First-principles data

r2SCAN+rVV10 predicts that Al2 Bi1 Sb1 (I-42d) has a bulk elastic modulus of 52 GPa.
r2SCAN+rVV10 gives LaSF (lanthanum fluorosulfide) (P4/nmm) a bulk elastic modulus of 102 GPa.
PBEsol gives MgNi4Ga3 (R-3m) a bulk elastic modulus of 150 GPa.
r2SCAN predicts that Pd3 Sc2 (Cmcm) has a bulk elastic modulus of 126 GPa.
r2SCAN gives Ge2 La1 Tc2 (C2/m) a bulk elastic modulus of 122 GPa.
r2SCAN predicts that zircon-type ScVO4 (I41/amd) has a bulk elastic modulus of 165 GPa. In the lab, it shows a bulk modulus of 178 GPa (zircon, 300 K, high-pressure powder XRD).
r2SCAN+rVV10 gives Ba2GeTe2Se2 (P21/m) a bulk elastic modulus of 30 GPa.
r2SCAN predicts that orthorhombic LaInO3 (Pnma) has a bulk elastic modulus of 159 GPa.